DFT results

Ba3PbO5 (space group P-43m) by DFT-r2SCAN => theoretical E_gap 0.94 eV
carbon tetrafluoride phase II, 3 GPa by DFT (LDA) => cell volume per atom 9.7 Å3/atom; vs expt.: CF4 (C2/c) at ambient pressure: volume = 13.32 Å³/atom (diffraction)